Simulation summary

1. PdCoGe2 in P21, no. 4: PBEsol density of states within about 0.2 eV of the Fermi level 0.514 states/eV per atom
2. FeBiSr2O6 in Fm-3m, no. 225: MACE-MPA-0 (machine-learned potential) (remark: not the ground state) shear modulus (Hill average) 69.04 GPa, Young's modulus (Hill average) 178.9 GPa, elastic constant C11 242.1 GPa, elastic constant C12 97.78 GPa, elastic constant C44 67.03 GPa, Poisson's ratio (Hill average) 0.296
3. NaGe5 in P-421m, no. 113, -2% [110] uniaxial strain: r2SCAN mean transverse strain 0.340 %
4. NiAs-type MoN in P63/mmc, +2.25% uniaxial strain along [0001]: PBEsol mean transverse strain -0.570 %
5. wurtzite indium nitride in P63mc, no. 186: r²SCAN+D3(BJ) volume 15.4 Å³/atom; vs experiment: volume 15.39 Å³/atom (diffraction)
6. CaNa2OF2 in P4/mmm, no. 123: GW (G₀W₀@PBE) computed band gap 4.51 eV
7. cubic lanthanum oxide in Ia-3, no. 206: PBEsol volume 17.9 Å³/atom; vs experiment: volume 18.62 Å³/atom (diffraction)
8. Zr3N in R-3c, no. 167, -2.25% equibiaxial strain in (0001): BLYP volume 18.5 Å³/atom